formula, symmetry, case, functional, average volume per atom [A^3/atom], experiment
strontium zirconate, Cmcm, "(001) biaxial strain, ε = -1.5%", PBEsol, 13.5, unstrained SrZrO3 (Pnma): volume = 13.79 Å³/atom (diffraction)
Be3ZnS3Se, R3m, -, PBEsol, 16.1, -
Ga5AlAsSb5, Cm, -, SevenNet-0 (machine-learned potential), 29.0, -
CdSnSi2O6, C2/c, "(001) biaxial strain, ε = -2.4%", SevenNet-l3i5 (machine-learned potential), 12.9, -